DFT results

Compound	Symmetry	Case	Theory	Remark	Result	experiment
monoclinic Pb₅Tl₅Na	No. 8	-	r2SCAN	-	net magnetic moment μ 0.00 μB per atom	-
V6NiGe	Pm-3	-	r2SCAN	-	site magnetic moment (max.) 0.41 Bohr magnetons; J_s 0.35 T; spin polarization ratio at the Fermi energy (absolute value) 24 %; ferromagnetic stabilization energy relative to the lowest competing magnetic order 9 meV per magnetic atom	-
CuAl3P2Te2	P-4m2	-	PBEsol, with HSE06's band energies	not converged	momentum relaxation time τ_m for holes 85 fs; hole mobility μ_h along the most favorable axis, calculated with full matrix elements 300 cm² V⁻¹ s⁻¹; weighted hole mobility μ(m*_DOS/m_e)^(3/2) 97 cm² V⁻¹ s⁻¹	-
hexagonal tungsten disilicide	No. 180	-	r2SCAN	-	cell volume per atom 13.3 Å3/atom	WSi2 (I4/mmm): volume = 13.48 Å³/atom (diffraction)
rhombohedral Zr₂CN	No. 166	-	r2SCAN	-	net magnetic moment μ 0.00 μB per atom	-
orthorhombic Pt₃SrO₆	No. 65	-	r²SCAN+rVV10	-	shear modulus 63 GPa; Young's modulus (Y) 172 GPa	-
tetragonal ZrPbO₄	No. 88	-	r²SCANh	without LO-TO splitting	maximum zone-center phonon frequency (no LO-TO splitting) 678 cm-1	-
AgIn3P2Se2	P-4m2	-	r²SCAN+rVV10	-	bulk elastic modulus 61 GPa	-
orthorhombic tin(II) telluride	No. 62	gap: HSE06, wavelength: 589, thickness: 500	r²SCAN+rVV10 with independent particles and HSE06's gap, where absorption reaches 1 per μm	by direct transitions alone, 0.69 eV above the indirect gap	photon energy at α = 1 × 10⁴ cm⁻¹ 1.15 eV	-
Mn2CrO6	P-31m	-	HSE06	-	computed bandgap energy 1.12 eV	-
tetragonal In₂Ba₃O₆	No. 139	-	TASK	-	computed offset of the lowest direct gap above the band gap from the TASK meta-GGA 0.61 eV	-
triclinic Nd(C₄H₁₀O₄)Cl₃·6H₂O	No. 2	-	the Bethe-Salpeter equation for an X-ray absorption spectrum (on r²SCAN's bands)	at one of O's 10 sites	O K-edge XANES first-peak cross section (BSE) 0.61 Mb	-
Cs2Pd2Sn	R-3m	-	r²SCAN+rVV10	-	density 4.75 g cm⁻³; E_compound − E_competing phases 21 meV/atom; crystal binding energy relative to isolated atoms 3.10 eV atom⁻¹; DOS at the Fermi level 0.65 per eV per atom	-
rhombohedral Bi₂PbSe₄	No. 166	-	r²SCAN with the gap of HSE06, with independent particles	-	optical constant k of the film at 193 nm 1.56; n (film, λ = 193 nm) 0.86	-
chalcopyrite-ordered Ga₂SbAs	-	-	r²SCAN+rVV10	-	shear modulus 41 GPa; Young's modulus (Y) 101 GPa	-
rhombohedral InGeTe₃	No. 148	temperature: 390, grain: 20	r²SCAN+rVV10	-	r2SCAN-BTE phonon thermal conductivity at 390 K, maximised over all directions 1.75 W/m·K; directionally averaged lattice thermal conductivity κ_l at 390 K for a monoisotopic composition (Peierls–Boltzmann equation, r2SCAN) 1.36 W/m·K; four-phonon scattering fraction for heat-carrying modes at 390 K from the Boltzmann transport equation with r2SCAN 8.1 %; phonon mean free path at which the normalized cumulative κ_L reaches 0.5 (BTE with r2SCAN, T = 390 K) 26.7 nm; lattice thermal conductivity along the a axis at 390 K from the Boltzmann transport equation with r2SCAN 1.75 W/m·K; κ_ph(390 K) parallel to b from the Peierls–Boltzmann equation at the r²SCAN level 1.75 W/m·K	-
Tc2Ge	Pnma	-	r2SCAN	-	cell volume per atom 14.3 Å3/atom	-
rhombohedral TiZrC₂	No. 166	-	r2SCAN	-	density 5.83 g cm⁻³; E_compound − E_competing phases 64 meV/atom; crystal binding energy relative to isolated atoms 7.33 eV atom⁻¹; DOS at the Fermi level 0.13 per eV per atom	-
monoclinic Au₂PtLa	No. 15	(130) slab	r2SCAN	-	E_surf 1.05 J/m^2	-
orthorhombic Mn₂GeS₄	No. 62	-	r2SCAN	-	site magnetic moment (max.) 4.35 Bohr magnetons; J_s 0.00 T; ferromagnetic stabilization energy relative to the lowest competing magnetic order -64 meV per magnetic atom	ordered moment = 4.7 μB (orthorhombic, for Mn, 4.2 K)
1T-RhTe2	P-3m1	gap: HSE06, wavelength: 276, period: 111, width: 33, height: 167	Meep, on r²SCAN+D4	-	ER of the wire-grid polarizer (WGP) at 276 nm 26.3 dB; 276 nm transmittance as a wire-grid polarizer 47 %	-
tetragonal Au₂V₃	No. 139	-	G₀W₀@r²SCAN	-	hot-electron lifetime at 2 eV (G0W0) 4.7 fs; G0W0 electron inelastic mean free path at 2 eV 0.7 nm; G0W0 electron inelastic mean free path at 5 eV 0.78 nm; quasihole lifetime at 2 eV from one-shot GW 5.0 fs; G0W0 hole inelastic mean free path at 2 eV 0.9 nm	-
monoclinic SrP₃	No. 12	-	AMSET without the carriers' screening of phonons (r²SCAN's bands fitted to HSE06's, with spin-orbit coupling)	-	relative contribution of polar optical phonons to electron scattering in the pure crystal at 600 K 95 %; AMSET peak σS² along the most favourable axis divided by σS² along the least favourable axis at equal n-type doping and 600 K 3.2; n-type PF_max at 600 K (AMSET, best axis) 24.5 μW/(cm K²); AMSET n-type conductivity at 600 K for n = 10¹⁹ cm⁻³ 50 S/cm; AMSET-calculated mobility at 600 K for an electron concentration of 10¹⁹ cm⁻³ 31 cm² V⁻¹ s⁻¹	-
akimotoite (MgSiO3)	R-3	-	r2SCAN	-	lattice thermal conductivity along the a axis at 300 K from the Boltzmann transport equation with r2SCAN 28.09 W/m·K; κ_ph(300 K) parallel to b from the Peierls–Boltzmann equation at the r²SCAN level 28.09 W/m·K; r2SCAN BTE lattice thermal conductivity along c at 300 K 20.13 W/m·K; phonon mean free path at which the normalized cumulative κ_L reaches 0.5 (BTE with r2SCAN, T = 300 K) 51.2 nm; directionally averaged lattice thermal conductivity κ_l at 300 K for a monoisotopic composition (Peierls–Boltzmann equation, r2SCAN) 25.96 W/m·K; four-phonon scattering fraction for heat-carrying modes at 300 K from the Boltzmann transport equation with r2SCAN 2.7 %	MgSiO3 (enstatite, Pbca): thermal conductivity = 4.5 W/(m K) (298 K, average of literature measurements, mostly 20-35 C), thermal conductivity = 4.47 W/(m K) (293 K)
tetragonal SnCu₂Pt₅	No. 123	-	r2SCAN	-	average interband ε_2 from 800 to 2500 nm 32.5; volume-normalized absorption cross-section of a small spherical particle in water, averaged over λ = 700–1350 nm 4.5 μm² per μm³; volume-normalized absorption cross-section of a small spherical particle in water, averaged over λ = 400–700 nm 13.8 μm² per μm³	-
Ba3Sc4O9	R-3m	-	HSE06	-	computed E_g (direct) 5.27 eV	-
Y3In5	Cmcm	-	r2SCAN	-	bulk elastic modulus 63 GPa	-
AgAlGeTe4	I-4	-	HSE06, on the structure from r²SCAN+rVV10	-	electronic contribution to the relative permittivity at the HSE06 level 9.16	-
Cd4ZnSe5	R3m	-	r2SCAN	-	lattice thermal conductivity along the a axis at 300 K from the Boltzmann transport equation with r2SCAN 4.52 W/m·K; κ_ph(300 K) parallel to b from the Peierls–Boltzmann equation at the r²SCAN level 4.52 W/m·K; r2SCAN BTE lattice thermal conductivity along c at 300 K 4.51 W/m·K; phonon mean free path at which the normalized cumulative κ_L reaches 0.5 (BTE with r2SCAN, T = 300 K) 97.4 nm; directionally averaged lattice thermal conductivity κ_l at 300 K for a monoisotopic composition (Peierls–Boltzmann equation, r2SCAN) 4.59 W/m·K; four-phonon scattering fraction for heat-carrying modes at 300 K from the Boltzmann transport equation with r2SCAN 26.6 %	-
trigonal MgCa₂O₃	No. 164	-	r²SCAN0	-	cell volume per atom 12.1 Å3/atom	-
monoclinic InZnAgSe₃	No. 8	-	G₀W₀@r²SCAN	or more	hole mass m_h at the G_0W_0 level (max. over directions) 50 mₑ	-
rhombohedral Au₇Ag₆	No. 166	-	Meep, on r²SCAN	-	ER of the wire-grid polarizer (WGP) at 193 nm 10.0 dB; 193 nm transmittance as a wire-grid polarizer 24 %	-